Simulation summary

According to GGA-PBEsol, CsBiSSe in R3m has a volume per atom of 31.3 A^3/atom.

According to r²SCAN+D3(BJ), BaVI4 in P2/m has a volume per atom of 41.0 A^3/atom.

At the PET-OMat-S+D3(BJ) (machine-learned potential) level, S (elemental sulfur) in P-1 (pressure: 1 GPa) shows a volume per atom of 23.7 A^3/atom. In the lab, S (Fddd) at ambient pressure shows a volume of 25.52 Å³/atom (diffraction).

According to r²SCAN, TaV2MoO6 in R3 has a N(E) within ~0.2 eV of EF of 0.408 states/eV per atom, a spin polarization around the Fermi energy of -11.72 % and a highest spin magnetic moment among all atomic sites of 1.845 Bohr magnetons.